{"formula": "ScY₂Si₂", "sg": "P4/mbm", "case": "N interstitial defect", "xc": "r²SCAN", "binding energy of an extra nitrogen atom to the host lattice [eV]": 3.81, "relaxation volume Ω_rel of an interstitial nitrogen atom [Å3]": 0.4, "change in total magnetic moment of the cell on adding one N atom [Bohr magnetons]": -0.63}
{"formula": "CoCrB", "sg": "Pnma", "xc": "r²SCAN", "maximum on-site magnetic moment [Bohr magnetons]": 1.94, "net magnetization [T]": 0.00, "absolute spin polarisation at the Fermi level [%]": 0.00, "energy advantage of parallel spin alignment over the best alternative arrangement [meV per magnetic atom]": -141}
{"formula": "LiI", "sg": "Fm3̄m", "xc": "r2SCAN+rVV10, without spin-orbit coupling, averaged at 300 K, over all directions", "avg. m_h* [m₀]": 1.04}
{"formula": "Ir₃O₈", "sg": "R3̄", "xc": "r²SCAN", "bulk elastic modulus [GPa]": 145}
{"formula": "Th3HfO8", "sg": "Pm-3m", "xc": "HSE06", "theoretical direct gap E_g^dir [eV]": 5.11}
{"formula": "Y₄PoTe₅", "sg": "Pmc2₁", "xc": "r2SCAN+rVV10", "mass density [g/cc]": 6.54, "energy above the convex hull of competing phases [meV atom⁻¹]": 28, "atomisation energy per atom [eV/atom]": 4.84}
{"formula": "W₃MnMgN₅", "sg": "P3m1", "xc": "r²SCAN", "volume [A^3/atom]": 9.9}
{"formula": "Al₂Co₄CAs", "sg": "P4mm", "case": "(001)-oriented surface", "xc": "PET-MAD", "MLIP molecular adsorption energy of H₂O (MLIP-relaxed structures) [eV]": -0.07}
{"formula": "La2AlRhO6", "sg": "P21/c", "case": "(010) surface", "xc": "r²SCAN", "surface energy per unit area [J m-2]": 1.49}
{"formula": "EuAg12Cd11Ga12Te36", "sg": "Cm", "xc": "r2SCAN+rVV10", "mass density [g/cc]": 5.85, "energy above the convex hull of competing phases [meV atom⁻¹]": 39, "atomisation energy per atom [eV/atom]": 2.90}
{"formula": "BaZrTeO6", "sg": "P312", "xc": "r²SCAN", "volume [A^3/atom]": 16.2}
{"formula": "NaBC", "sg": "P6̄m2", "xc": "HSE06", "theoretical band gap E_g [eV]": 1.06}
{"formula": "4Hb-TaS₂", "xc": "r2SCAN+rVV10", "enthalpy of formation [eV/atom]": -1.21, "experiment": "TaS2 (phase not stated): formation enthalpy = -354 kJ/mol (298.15 K)"}
{"formula": "Re₃W₂₃GeAs", "sg": "P4mm", "case": "(001)-oriented surface", "xc": "r²SCAN", "surface energy per unit area [J m-2]": 0.63}
{"formula": "Mo₃Mg₂Li₂O₈", "sg": "Cm", "case": "(111̄)-oriented surface", "xc": "PBEsol", "remark": "may be polar", "surface energy per unit area [J m-2]": 1.05}
{"formula": "TaSbO4F2", "sg": "P-1", "xc": "r²SCAN", "shear modulus [GPa]": 62, "Young's modulus (Y) [GPa]": 124}
{"formula": "hexagonal SnMn₃", "xc": "r²SCAN", "volume [A^3/atom]": 16.5, "experiment": "volume = 15.77 Å³/atom (diffraction)"}
{"formula": "LaHfTaO6", "sg": "P212121", "case": "(201) surface, against: GaAs", "xc": "r²SCAN", "semi-local DFT ionization potential (IP) [eV]": 6.43, "electron affinity χ from a semilocal functional [eV]": 1.89}
{"formula": "Ni₂Co₃Y", "sg": "P6/mmm", "xc": "r²SCAN", "maximum on-site magnetic moment [Bohr magnetons]": 1.87, "net magnetization [T]": 0.82, "absolute spin polarisation at the Fermi level [%]": 68, "energy advantage of parallel spin alignment over the best alternative arrangement [meV per magnetic atom]": 26}
{"formula": "PbGeO4", "sg": "I41/a", "xc": "r²SCAN", "bulk elastic modulus [GPa]": 155}
{"formula": "ZnYF₅", "sg": "C2/c", "xc": "r²SCAN", "mass density [g/cc]": 4.08, "energy above the convex hull of competing phases [meV atom⁻¹]": 65, "atomisation energy per atom [eV/atom]": 5.04}
{"formula": "BiLaSe₄", "sg": "P4/nmm", "xc": "r2SCAN+D4", "theoretical band gap E_g [eV]": 0.00}
{"formula": "AlAgY₂O₅", "sg": "P6̄m2", "xc": "r²SCAN", "CB to CB+1 separation ΔE at the CBM k-point [eV]": 1.46, "smallest energy separation to the next band among states near the valence band maximum [eV]": 0.45, "effective hole mass m_h* along the direction of smallest mass [m₀]": 2.45, "maximum eigenvalue of the hole effective-mass tensor [m₀]": 21.7, "absolute VBM offset between spin channels [eV]": 0.00, "splitting between the top two valence bands at the VBM [eV]": 0.45}
{"formula": "Be₁₀Ge₃Te₁₆", "sg": "P4̄3n", "xc": "HSE06", "theoretical band gap E_g [eV]": 1.25}
{"formula": "Bi₄CuNiMg₂Sm₂", "sg": "Pmm2", "case": "(001)-oriented surface", "xc": "r²SCAN", "remark": "on the MgBi side of (001), next to Bi", "H₂ dissociated-state energy with the fragments next to each other (r2SCAN meta-GGA) [eV]": 1.31}
{"formula": "Ir₇Mg₄Ge₆", "sg": "Im3̄m", "xc": "r²SCAN", "mass density [g/cc]": 11.77, "energy above the convex hull of competing phases [meV atom⁻¹]": -23, "atomisation energy per atom [eV/atom]": 5.18, "DOS at E_F [per eV per atom]": 0.40}
{"formula": "Hg₂Ta₃C₂", "sg": "R3̄m", "case": "(0001)-oriented surface", "xc": "PBEsol", "surface energy per unit area [J m-2]": 0.64}
{"formula": "Na₃BO₄", "sg": "P2₁/c", "xc": "derived from HSE06, and from the study of self-trapping (r2SCAN, with the carrier's self-interaction removed), with any spin-orbit correction", "theoretical conduction band minimum relative to the small hole polaron level, with any spin-orbit correction to E_g [eV]": 1.94}
{"formula": "Bi₅Sn₃La₂", "sg": "Cmmm", "case": "(010)-oriented surface", "xc": "r²SCAN", "vacuum work function [eV]": 4.13}
{"formula": "GaPtTi", "sg": "P6₃/mmc", "xc": "PBEsol", "shear modulus [GPa]": 60, "Young's modulus (Y) [GPa]": 163}
{"formula": "TlNaCs₂F₆", "sg": "Fm3̄m", "xc": "r2SCAN+rVV10", "net magnetization [μB/atom]": 0.00}
{"formula": "Be₂Mo₃", "sg": "P4/mbm", "xc": "r²SCAN", "mass density [g/cc]": 8.19, "energy above the convex hull of competing phases [meV atom⁻¹]": 16, "atomisation energy per atom [eV/atom]": 5.07, "DOS at E_F [per eV per atom]": 0.36}